Computed values

With PET-MAD-S 1.6 (machine-learned potential), we obtain for monoclinic Sn3Si3Ge2 (Cm) a volume of 26.2 Å³/atom. Calculations on hcp Zn (P6_3/mmc) with DFT (PBEsol) yield a volume of 14.1 Å³/atom. Measurements on Zn (P63/mmc) find a volume of 15.21 Å³/atom (diffraction).